We ran DFT (LDA) on BaNiF4 [Cmc21] (remark: in its own antiferromagnetic order) and found that its net magnetization is 0.00 Bohr magnetons per atom.
When monoclinic TlGaSe₂ is calculated with r²SCAN+D3 (remark: D3 may have made this false), the a-axis length is 10.814 Å, the cell length b is 10.804 Å, the c-axis lattice parameter is 15.862 Å and the lattice angle β is 100.42 °. Experiment gives TlGaSe2 (C2/c) a = 10.772, b = 10.771, c = 15.636 Å (monoclinic layered, literature crystal structure, on the paper's own axes).
We ran r²SCANh on NbI₅ [P1̄] and found that its calculated bandgap energy is 1.55 eV. When NbI5 (phase not stated) is measured, the band gap is 1.0 eV.
We ran r²SCAN+rVV10 on Eu₃Sb₄S₉ [Pnma] and found that its Eu spin moment is 6.78 μ_B.